DFT results

| Crystal | Symmetry | Case | Functional | Remark | Result | experimental value |
|---|---|---|---|---|---|---|
| Ba3Mn2O8 | R-3m | gap: own, wavelength: 589, thickness: 500 | r2SCAN+U with independent particles and r2SCAN+U's gap, where absorption reaches 1 per μm | by direct transitions alone, 0.04 eV above the indirect gap | absorption onset (α = 1 μm⁻¹) 2.16 eV | - |
| ordered Sc2Te0.5S2.5 | C2/m | - | DFT (r2SCAN) | - | volumetric mass density 3.31 g cm⁻³; energy relative to the most stable decomposition products 145 meV atom⁻¹; cohesive energy per atom 5.24 eV per atom | - |
| CoLaSi3 | I4mm | - | DFT (r2SCAN) | - | shear modulus G 76 GPa; elastic modulus (E) 188 GPa | - |
| ordered As2Te1.5Se1.5 | R3m | - | r2SCAN+D4 | - | total magnetic moment per atom 0.00 μB/atom | - |
| GaCa3N3 | C2/m | - | DFT (r2SCAN) | - | bulk modulus K 97 GPa | - |
| Ba12PtAu6 | R-3 | - | DFT (r2SCAN) | - | Drude plasma frequency calculated with r2SCAN 1.55 eV; r2SCAN square-wire resistivity ρ (w = 8 nm, T = 300 K) 186.4 uOhm cm; phonon contribution to the resistivity at 77 K (Ziman formula, r2SCAN meta-GGA) 43.44 uOhm cm; Drude scattering time τ at 300 K 11.2 fs; temperature coefficient of the phonon-limited resistivity at 300 K in r2SCAN 0.337 % per K; r2SCAN electrical resistivity anisotropy ratio (max/min) 1.52 | - |
| Sn2TiO4 | P4_2/mbc | start: r²SCAN | G0W0 from r2SCAN | - | minimum direct band gap Eg (G0W0 on r2SCAN) 2.50 eV; Eg,dir − Eg (G0W0 on r2SCAN) 0.04 eV | optical gap 1.5 eV (roughly, the onset of the photovoltage, at an unstated temperature, by surface photovoltage spectroscopy, on a powder) |
| Ba2MnO6H6 | P2_1/c | - | derived from displacements and Berry phases for the dielectric response (r2SCAN+U) | - | lowest IR-active phonon frequency 73 cm⁻¹ | - |
| Cs3MoF6 | Fm-3m | - | hybrid DFT (HSE06) | - | birefringence Δn (λ = 193 nm, HSE06 bands) 0.000; HSE06 refractive index at 193 nm 1.62 | - |
| WBa2O5 | Pnma | - | AMSET without the carriers' screening of phonons (r2SCAN's bands fitted to HSE06's, with spin-orbit coupling) | - | relative contribution of polar optical phonons to electron scattering in the pure crystal at 900 K 99 %; AMSET peak σS² along the most favourable axis divided by σS² along the least favourable axis at equal n-type doping and 900 K 147.0; maximum n-type power factor along the best axis at 900 K (AMSET) 5.2 μW/(cm K²); σ (AMSET, ne = 10¹⁹ cm⁻³, T = 900 K) 1 S/cm; AMSET carrier mobility at an n-type doping level of 10¹⁹ cm⁻³ and T = 900 K 1 cm² V⁻¹ s⁻¹ | - |
| MoSc | P4/nmm | - | DFT (r2SCAN) | - | shear modulus G 55 GPa; elastic modulus (E) 139 GPa | - |
| Ag2Mg10Ba | Fmmm | - | DFT (r2SCAN) | - | shear modulus G 16 GPa; elastic modulus (E) 42 GPa | - |
| K2BaBi3O9 | P-3m1 | (02-21) surface | DFT (r2SCAN) | - | surface energy 0.89 J/m^2 | - |
| TiGeSi | C2/c | - | DFT (r2SCAN) | - | shear modulus G 106 GPa; elastic modulus (E) 251 GPa | - |
| Hf6CN2 | P-31m | (10-12) facet | DFT (r2SCAN) | - | electron work function 3.34 eV | - |
| ZnO2 (zinc peroxide) | Pa-3 | - | hybrid DFT (HSE06) | - | total magnetic moment per atom 0.00 μB/atom | - |